Computed values

r2SCAN gives intermetallic ZrCu in Pnma an unscreened plasma frequency of 2.48 eV, a √⟨v_F²⟩ of 2.75 ×10⁵ m/s, a figure of merit ρ0λ of 23.5 ×10⁻¹⁶ Ω m², a smallest intraband plasma frequency of 2.17 eV, a max. plasma freq. of 2.70 eV and a ρ × λ (best axis) of 19.6 ×10⁻¹⁶ Ω m².
r2SCAN predicts that the 119Sn Mössbauer effect in intermetallic LiMgPdSn in F-43m has a Sn isomer shift relative to CaSnO3 or SnO2 of 1.61 mm/s and a QS(Sn) of 0.00 mm/s.
r2SCAN gives Zr4RhIr2 in R-3m a ΔHf of -0.8 eV/atom.
r2SCAN gives O6 Se2 Sr1 Zn1 in P2_1/c a mean atomic volume of 16 A^3/atom. In the lab, it shows a volume of 15.53 Å³/atom (293 K, diffraction).
r2SCAN predicts that Ti2CoAs in P21/m has a number of electrons in occupied 3d states per Ti atom of 2.9, an occupied Ti 3d band centre relative to EF of -1.92 eV, a number of electrons in occupied 3d states per Co atom of 7.9, an occupied Co 3d band centre relative to EF of -2.07 eV, a number of electrons in occupied 4s states per As atom of 1.6 and an occupied As 4s band centre relative to EF of -12.22 eV.
HSE06 gives As4 P2 Pd6 Sr3 in Immm a calculated VBM–CBM gap of 0.0 eV.
r2SCAN predicts that Ca2ZnN in Cmcm has a 11 component of the elastic stiffness tensor in Voigt notation of 106 GPa, a 12 component of the elastic stiffness tensor in Voigt notation of 25.5 GPa, a 13 component of the elastic stiffness tensor in Voigt notation of 23.8 GPa, a 22 component of the elastic stiffness tensor in Voigt notation of 55.9 GPa, a 23 component of the elastic stiffness tensor in Voigt notation of 31.9 GPa and a 33 component of the elastic stiffness tensor in Voigt notation of 119 GPa.
r2SCAN predicts that the copper nickel selenide Cu3NiSe4 in I-42m has a partial DOS of Cu 3d states at EF per eV and Cu atom of 0.46, a partial DOS of Ni 3d states at EF per eV and Ni atom of 0.97 and a partial DOS of Se 4p states at EF per eV and Se atom of 0.77.
r2SCAN gives zinc-blende CoN a magnetic moment of 0.0 μ_B/atom.
r2SCAN+rVV10 gives La6As3TeS2 in C2/m a real relative permittivity (n² − k²) at 633 nm of 6.0 and an ε″(633 nm) of 1.4.
r2SCAN gives Ca2Au3Ga4Al in P-4m2 a CIE L* of 77, a CIELAB a* of 2, a b* value of 2 and a C* value in CIELAB color space of 2.
r2SCAN predicts that intermetallic Pt8GaAl2 in Immm has a spectral extent of optical hyperbolicity of 0.00 eV and an absorptive part ε2 of the interband dielectric function averaged from 800 to 2500 nm of 49.
r2SCAN+U gives the calcium molybdenum oxide CaMoO3 in P2_1/c a 44 component of the elastic stiffness tensor in Voigt notation of 110 GPa, a 55 component of the elastic stiffness tensor in Voigt notation of 84.1 GPa, a 66 component of the elastic stiffness tensor in Voigt notation of 67.2 GPa, a 15 component of the elastic stiffness tensor in Voigt notation of 17.1 GPa, a 25 component of the elastic stiffness tensor in Voigt notation of -6.1 GPa and a 35 component of the elastic stiffness tensor in Voigt notation of 0.3 GPa.
r2SCAN+U predicts that MgFe3(PO4)3 in P1 has a 11 component of the elastic stiffness tensor in Voigt notation of 97.0 GPa, a 12 component of the elastic stiffness tensor in Voigt notation of 13.8 GPa, a 13 component of the elastic stiffness tensor in Voigt notation of 14.1 GPa, a 22 component of the elastic stiffness tensor in Voigt notation of 60.3 GPa, a 23 component of the elastic stiffness tensor in Voigt notation of 17.3 GPa and a 33 component of the elastic stiffness tensor in Voigt notation of 36.7 GPa.
r2SCAN+rVV10 predicts that the strontium gold antimonide SrAu3Sb2 in P-1 has a ΔHf of -0.5 eV/atom.
r2SCAN gives Sr2Pd4InSi3 in P-4m2 a real relative permittivity (n² − k²) at 633 nm of -11 and an ε″(633 nm) of 15.